Calculated properties

Q: What does DFT (PBEsol) give for orthorhombic NiCoRu₂ (Pmmm, No. 47)?
A: The ΔEf is 0.16 eV atom⁻¹.

Q: What does revTPSS give for orthorhombic Al₂Ga₃AsSb₄ (Imm2, No. 44)?
A: The ΔEf is -0.11 eV atom⁻¹.

Task: estimate the MACE-MPA-0 (machine-learned potential) result for orthorhombic Ta₂TiSi₆ (C222, No. 21).
Answer: ΔEf -0.51 eV atom⁻¹

Q: What does PBE+D3(BJ) give for an isolated sheet of rhombohedral Bi₂ZnSe₄ (R-3m, No. 166) (1 layer)?
A: The ΔEf is -0.35 eV atom⁻¹.

Task: estimate the PET-OMAD-S (machine-learned potential) result for triclinic SnZnHgSeS₃ (P1, No. 1).
Answer: ΔEf -0.42 eV atom⁻¹

Task: estimate the DFT (r2SCAN) result for monoclinic GaInCd₃GeO₈ (Cm, No. 8) (remark: doubtful: it includes the strain energy of another functional's geometry).
Answer: ΔEf -1.53 eV atom⁻¹

Task: estimate the DFT (PBEsol) result for tetragonal NiCo₄Fe₅ (P4/mmm, No. 123).
Answer: ΔEf 0.00 eV atom⁻¹

In the lab, TiS2 (P-3m1) shows a formation enthalpy of -426.9 kJ/mol (powder, combustion calorimetry).
Task: estimate the PBE+D3(BJ) result for trigonal TiS₂ (P-3m1, No. 164).
Answer: ΔEf -1.41 eV atom⁻¹